DFT results

[MACE-MPA-0 (machine-learned potential)] Sc₃Au₂Zn (P4/mmm): energy of formation = -0.67 eV/atom
[HISS] Hf5Co (P4/mmm): theoretical band gap = 0.00 eV
[DFT (r2SCAN)] NiCoO2 (R-3m): lattice constant a = 2.790 Å, lattice constant c = 16.75 Å, density = 6.598 g/cm³, mean distance to the nearest neighbour = 1.829 Å
[optB86b-vdW] Ca₂RuZnO₆ (I4/m) (remark: doubtful: it includes the strain energy of another functional's geometry): energy of formation = -2.06 eV/atom
[optB88-vdW] Sn₂SSeTe₂ (Pm): energy of formation = -0.18 eV/atom
[GW (G₀W₀@HSE06)] vacancy-ordered double perovskite Rb₂SnCl₆ (Fm-3m), -1% axial strain in the [001] direction: theoretical smallest direct gap = 5.637 eV; vs measured: unstrained Rb2SnCl6 (Fm-3m): optical gap = 4.42 eV (powder, diffuse reflectance)
[DFT (r2SCAN)] Rb₃Sc₂AlSb₃H₃ (R3) (remark: without LO-TO splitting): top optical phonon = 1609 cm-1
[DFT-PBEsol] Zr2CoNi (P21/m): bulk modulus = 154 GPa